formula	symmetry	case	functional	result	experimental value
AlIn$_3$P$_2$As$_2$	Cm	-	PBEsol	density 4.771 g/cm^3; average nearest-neighbour interatomic distance 2.479 Å; cell parameter a 13.79 Å; length of lattice vector b 4.161 Å; unit-cell parameter c 7.186 Å; lattice angle β of the conventional cell 99.95 degrees	-
Pd$_3$Co$_4$Fe$_7$	P4/mmm	-	PBE	density 8.927 g/cm^3; average nearest-neighbour interatomic distance 2.534 Å; cell parameter a 2.778 Å; unit-cell parameter c 22.79 Å; average distance from the Pd site to its 14 nearest neighbors 2.840 Å	-
Cu$_4$NbTi	F$\bar{4}$3m	+3% isotropic strain within the (001) plane	LDA	density 8.316 g/cm^3; average nearest-neighbour interatomic distance 2.502 Å; minimum first-shell distance around Ti 2.735 Å; distance from Ti to its farthest first-shell neighbor 2.950 Å; out-of-plane strain ε$_⊥$ for the (001) orientation -3.240 %	-
AgAlO2	R-3m	-	LDA	density 6.881 g/cm^3; average nearest-neighbour interatomic distance 2.059 Å; cell parameter a 2.831 Å; unit-cell parameter c 17.40 Å; average distance from the Ag site to its 6 nearest neighbors 2.525 Å	a = 2.887, c = 18.316 Å (3-layer polytype, powder XRD)
W$_2$SO$_9$	Cmmm	-	PBE	density 5.613 g/cm^3; average nearest-neighbour interatomic distance 1.779 Å; cell parameter a 7.288 Å; length of lattice vector b 11.71 Å; unit-cell parameter c 3.769 Å; average distance from the S site to its 6 nearest neighbors 1.707 Å	-
VMnO$_3$	R$\bar{3}$	-	PBE	density 4.955 g/cm^3; average nearest-neighbour interatomic distance 1.916 Å; cell parameter a 5.020 Å; unit-cell parameter c 14.18 Å; average distance from the V site to its 6 nearest neighbors 1.968 Å	-
TeMoO$_6$	P2$_1$/m	-	rVV10	density 5.192 g/cm^3; average nearest-neighbour interatomic distance 1.846 Å; cell parameter a 3.852 Å; length of lattice vector b 3.810 Å; unit-cell parameter c 13.93 Å; lattice angle β of the conventional cell 91.01 degrees	-
CuGe$_4$Se$_3$Te$_2$	R3m	-	PBEsol	density 6.474 g/cm^3; average nearest-neighbour interatomic distance 2.750 Å; cell parameter a 3.945 Å; unit-cell parameter c 48.32 Å; average distance from the Cu site to its 3 nearest neighbors 2.583 Å	-
MnK$_6$Cl$_8$	Fm$\bar{3}$m	-	PBE	density 1.952 g/cm^3; average nearest-neighbour interatomic distance 2.879 Å; cell parameter a 12.49 Å; average distance from the K site to its 6 nearest neighbors 3.153 Å	-
PbBeSSe	P3m1	-	rev-vdW-DF2	density 5.599 g/cm^3; average nearest-neighbour interatomic distance 2.338 Å; cell parameter a 3.784 Å; unit-cell parameter c 7.827 Å; average distance from the Be site to its 4 nearest neighbors 2.249 Å	-
Cu$_2$LaPS$_2$	I4/mmm	-	PBEsol	density 4.570 g/cm^3; average nearest-neighbour interatomic distance 2.492 Å; cell parameter a 4.027 Å; unit-cell parameter c 16.18 Å; average distance from the La site to its 6 nearest neighbors 2.867 Å	-
Ga$_7$Sb$_2$As$_5$	R3m	-	PBE	density 5.133 g/cm^3; average nearest-neighbour interatomic distance 2.514 Å; cell parameter a 4.166 Å; unit-cell parameter c 71.42 Å; average distance from the Sb site to its 4 nearest neighbors 2.628 Å	-